Computed values

NaCl-type CaSe | r2SCAN+D4 (remark: without LO-TO splitting) | highest zone-center phonon frequency 183 cm-1; vs expt.: highest zone-centre phonon = 168 cm⁻¹ (single crystal, infrared reflection)
chalcopyrite ZnGeP2 in I-42d | SCAN (remark: without LO-TO splitting) | highest zone-center phonon frequency 396 cm-1; vs expt.: highest zone-centre phonon = 399 cm⁻¹ (optical phonon spectroscopy)